DFT results

formula	space group	method	mean atomic volume [Å³ per atom]	experiment
K1 Ni1 O2 Rb1	Cmcm	SevenNet-0+D3(BJ) (machine-learned potential)	21	-
FeCo2Pt	Pmmm	DFT (PBEsol)	12	-
Pb2Sn2TeSe3	I4/mmm	DFT (PBEsol)	29	-
Ba2 Cu1 O3	Immm	PET-OMat-S (machine-learned potential)	18	-
HfTe5	Cmcm	DFT-LDA	32	volume = 32.95 Å³/atom (diffraction)
Li1 Mg2	R32	PET-MAD-S 1.6 (machine-learned potential)	21	-
wurtzite InN	P63mc	PET-OMat-S (machine-learned potential)	16	volume = 15.39 Å³/atom (diffraction)
Cd1 S3 Zr1	R-3c	SCAN	22	-
Br3 Cl3 Cs2 Ti1	R3m	PET-OMat-S (machine-learned potential)	36	-
C5 Ge1 Si8 Sn2	Cm	GFN1-xTB (tight binding)	16	-
Cs1 Mn2 P2	I4/mmm	DFT (PBE)	22	volume = 23.87 Å³/atom (diffraction)
AlCl3	C2/m	r2SCAN+D3(BJ)	22	volume = 22.09 Å³/atom (diffraction)